How well do first-principles methods describe Fe(H2PO2)3 (R-3)?

### Volume
| source | value | notes |
|---|---|---|
| r²SCAN+rVV10 | 10.14 Å³/atom | calculated |
| experiment | 11.06 Å³/atom | 293 K, diffraction |